Within r2SCAN+rVV10, Bi2LiNa5 in Pmm2 is found to have an energy of formation of -0.47 eV per atom. Within HSE06 hybrid DFT, CdTiO3 (cadmium metatitanate) in Pna21 is found to have a calculated least direct gap of 3.98 eV. In the lab, CdTiO3 (Pnma) shows a band gap of 2.8 eV (powder, diffuse reflectance). ErRu3C in Pm-3m was studied in r2SCAN meta-GGA, where its logarithmic mean energy of the phonons that couple in r2SCAN equals 21.8 meV, its product of λ and the phonons' mean square energy in r2SCAN equals 153 meV² and its depairing current density without defects equals 0 MA/cm². MnLiSb in P4/nmm was studied in r2SCAN+rVV10, where its volume equals 19.4 Å³ per atom. Within r2SCAN meta-GGA, Cr2NiSe2S2 in C2/m is found to have a calculated band gap of 0.68 eV. ThNF (thorium nitride fluoride) in P-3m1 was studied in r2SCAN+rVV10, where its calculated least direct gap equals 2.59 eV. Measurements on ThNF (R-3m) find a band gap of 3.0 eV (approximate experimental value). Within r2SCAN+rVV10, averaged at 300 K, YSc2Se3Cl3 in Pmmn is found to have a mean hole mass of 0.65 mₑ. Within HSE06 hybrid DFT, SnGeSe2 in Pmc21 is found to have a calculated band gap of 1.13 eV.